Simulation summary

crystal & symmetry & case & theory & result & experimental value \\
\hline
Mg$_{4}$AsCl$_{5}$ & No. 12 & - & HSE06 & calculated smallest direct gap 2.28 eV & - \\
Be$_{3}$ZnPo$_{2}$Te$_{2}$(110) slab & No. 5 & - & band alignment in G0W0 (on r²SCAN's bands) & IP (G0W0) 5.95 eV; G0W0 electron affinity of the most stable surface 3.08 eV & - \\
F–Si–Si(O)(O)–H dimers at −0.5% strain & - & - & Quantum ESPRESSO (PBE, equivalent core) & Si 2p chemical shift for the right-hand atom 2.39 eV & - \\
WSeBr & F-43m & - & r²SCAN+rVV10 & density ρ 8.66 g/cm^3; energy above the convex hull of competing phases 61 meV/atom; atomization energy per atom 4.71 eV/atom & - \\
ordered Zr$_{0.5}$Ti$_{0.5}$O(10$\bar{1}$0) slab & No. 174 & - & r2SCAN & surface formation energy 1.87 J m⁻² & - \\
Bi$_{2}$ScO$_{4}$Cl & No. 123 & - & HSE06 & calculated smallest direct gap 2.89 eV & - \\
UAs & R-3m & - & r2SCAN & V/N 25.7 Å³/atom & UAs (Fm-3m): volume = 23.96 Å³/atom (diffraction) \\
CrAlGe & No. 43 & - & r2SCAN & density ρ 5.71 g/cm^3; energy above the convex hull of competing phases 108 meV/atom; atomization energy per atom 3.70 eV/atom; D(E$_{F}$) 0.40 per eV per atom & - \\
NaTl$_{3}$OBr$_{2}$(010) slab & No. 44 & - & rev-vdW-DF2 & IP 4.87 eV & - \\
BaHo2PdO5 & P4/mbm & (101) surface & r2SCAN & surface formation energy 1.37 J m⁻² & - \\
scheelite-type hafnium germanate & - & - & r2SCAN & V/N 10.3 Å³/atom & volume = 10.34 Å³/atom (diffraction) \\
27 nm Si with [P] = 4×10²⁰ cm⁻³ on a background of [B] = 1×10¹⁸ cm⁻³ (anneal: 1250 °C, 0.012 s) & - & - & our DFT code (PBEsol) & R$_{sh}$ 163 Ω/sq; active doping level at the surface 34.8 10¹⁹ cm⁻³ & - \\
KYF4 & P4/mmm & - & r2SCAN & formation energy per atom -4.00 eV/atom & - \\
sodium bismuth sulfide & No. 166 & - & r2SCAN & calculated VBM–CBM gap 1.82 eV & NaBiS2 (alloy, Fm-3m): band gap = 1.4 eV (nanostructure, optical absorption) \\
NV⁻ in diamond with back Ge+Ge at (−2, −2, +2)% strain & - & - & our DFT code (PBE, 216 sites) & ZFS parameter D 2455 MHz; anisotropic HFCC b of ¹³C at C1 24.3 MHz & - \\
LaRu3B2 & P6/mmm & - & r2SCAN & V/N 13.6 Å³/atom & volume = 13.63 Å³/atom (diffraction) \\
PrZrN2 & R-3m & - & r2SCAN & bulk elastic modulus 198 GPa & - \\
lead molybdenum sulfide Chevrel phase(01$\bar{1}$2) slab & - & - & r2SCAN & work function Φ 5.29 eV & - \\
Si: the Si(001) surface with 1 C, 2 Cl and 1 Si added, structure 94ec40 & - & - & our DFT code (PBEsol) & energy relative to the starting structure -1.90 eV & - \\
CuTe2Br & P21/c & - & r²SCAN+rVV10 & V/N 28.8 Å³/atom & volume = 28.44 Å³/atom (diffraction) \\
indium antimonate & No. 13 & - & r²SCAN+rVV10 & V/N 12.0 Å³/atom & - \\
K$_{4}$CdAs$_{2}$ & No. 166 & neutral Cd vacancy ($\mathrm{V_{Cd}}$) & r2SCAN & vacancy-induced change in total magnetic moment 0.00 μB & - \\
TlThSbO6 & P312 & - & HSE06 & calculated smallest direct gap 3.97 eV & - \\
GaSe doped to 10^16.2 cm⁻³ with zinc and grown at 600 °C with the anion chemical potential a fraction 1 of the way from the anion-poor to the anion-rich limit & - & - & our DFT code (r²SCAN) & log₁₀ of the hole density in cm⁻³ 16.02; acceptor ionization energy E$_{A}$ 0.149 eV; μ − μ$_{sat}$ -0.324 eV & - \\